We ran rVV10 on ordered GeS0.5Se0.5 (Pmn21, no. 31) and found that its average volume per atom is 23.8 Å^3/atom.
We ran PET-OMAD-S (machine-learned potential) on ordered Sc0.5Ga0.5N (P3m1, no. 156) and found that its average volume per atom is 12.8 Å^3/atom.
When Y2Hf2O7 pyrochlore (-0.5% uniaxial strain along [110]) is calculated with PET-OMat-S (machine-learned potential), the average volume per atom is 13.1 Å^3/atom.
We ran RPBE+D3 on trigonal Te and found that its average volume per atom is 34.3 Å^3/atom. When it is measured, the volume is 33.99 Å³/atom (diffraction).